DFT results

Compound, Symmetry, System, experimental value, Theory, Result
W, Im-3m, -, "volume 15.85 Å³/atom (298 K, diffraction)", r2SCAN meta-GGA, volume 16.0 Å³/atom
MnCuO2, "P-1, no. 2", under an applied pressure of 10 GPa, -, LAK, electron effective mass 0.98 m_0
MnFeNi6, P4/mmm, -, -, RPBE, DOS within ~0.2 eV of EF 0.691 states/eV per atom; spin polarization near the Fermi level -45.31 %; largest local magnetic moment (spin contribution) 3.363 μ_B
aluminium hydride, "R-3c, no. 167", ε_biax = -2.25% in the (10-10) plane, "unstrained AlH3 (R-3c): optical gap 3.72 eV (powder, UV-vis diffuse reflectance absorption edge)", HSE06@PBE, calculated min. direct gap 4.163 eV